First-principles data

formula  symmetry  functional  remark  volume [Å³/atom]  expt.
VTa2Si2  P4/mbm  DFT-r2SCAN  -  15  -
hexagonal ScRuSi  -  DFT-PBEsol  -  15  -
monoclinic MgHgZn6SeSTe6  Cm  DFT-r2SCAN  -  28  -
tetragonal Pt5Zn  P4/mmm  DFT-r2SCAN  -  15  -
monoclinic SnSe  P2_1/m  r2SCAN+rVV10  -  27  SnSe (Fm-3m): volume = 27.27 Å³/atom (diffraction)
trigonal BaV2CoO8  P-3  DFT-PBEsol  doubtful  14  -
monoclinic ordered GaP0.25Sb0.75  Cm  DFT-r2SCAN  -  27  -
cubic Ti3Te  Pm-3m  r2SCAN+SOC  -  18  -
tetragonal NiO  I4/mmm  vdW-DF  -  10  NiO (Fm-3m): volume = 9.08 Å³/atom (diffraction)
cubic PuSb  Fm-3m  DFT-PBEsol  -  29  volume = 30.39 Å³/atom (diffraction)
HfTiZr2Co2Si4  C222  DFT-PBEsol  doubtful: it relaxed to a cell whose proportions differ from the given one's by over 8%  16  -
orthorhombic Mg3PtPd  Cmcm  DFT-r2SCAN  -  17  -